## Fe2Co2B (Amm2)
r2SCAN results
volume: 10.1 Å³ per atom

## Zr3O (P6/mmm)
PBEsol results
volume: 17.6 Å³ per atom
lab value: Zr3O (R-3c): volume = 17.83 Å³/atom (diffraction)

## RuIrO3 (P2/m)
r2SCAN results
volume: 10.9 Å³ per atom

## TbTm4OsTe4 (P2_1/m)
r2SCAN+rVV10 results
volume: 28.0 Å³ per atom

## Sc4B3Bi (P321)
r2SCAN results
volume: 18.9 Å³ per atom

## Er2LuC2 (C2/m)
r2SCAN results
volume: 19.1 Å³ per atom

## YBiCo2Se5 (P4/nmm)
r2SCAN+rVV10 results
volume: 22.4 Å³ per atom

## Mo2TcO8 (C2/m)
r2SCAN+U results
volume: 14.4 Å³ per atom

## Cs3Ca7Cl2F15 (Cmmm)
r2SCAN results
volume: 17.8 Å³ per atom

## BiCoGeO5 (P2_1/c)
r2SCAN+U+rVV10 results
volume: 13.2 Å³ per atom

## ScGeNbO6 (P-1)
r2SCAN results
volume: 10.9 Å³ per atom

## BiSc2O5 (P1)
r2SCAN+rVV10 results
volume: 12.8 Å³ per atom

## Sn2PO4 (C2)
r2SCAN+rVV10 results
volume: 17.2 Å³ per atom

## VFe2B4 (Immm)
r2SCAN results
volume: 8.0 Å³ per atom

## CuNiCoFeO4 (P2_1/c)
r2SCAN+U results
volume: 10.4 Å³ per atom

## Cu6ZnSn (P4/mmm)
r2SCAN results
volume: 14.6 Å³ per atom

## MoO2Br2 (Cc), spin polarisation off
r2SCAN+D4 results
volume: 22.7 Å³ per atom

## PtSnS2 (Pc)
r2SCAN+rVV10 results
volume: 21.3 Å³ per atom

## BaCuO2 (Cmcm)
r2SCAN+U results
volume: 18.0 Å³ per atom

## CaCr2Te4 (Fd-3m)
r2SCAN+rVV10 results
volume: 30.5 Å³ per atom

## Y3BiO6 (R-3m)
r2SCAN+rVV10 results
volume: 15.7 Å³ per atom

## Zn3O2 (P-4m2)
r2SCAN results
volume: 14.0 Å³ per atom

## Mn2VS4 (Cmmm)
r2SCAN+rVV10 results
volume: 17.6 Å³ per atom

## Ge2IrO6 (P4_2/mnm)
r2SCAN results
volume: 9.8 Å³ per atom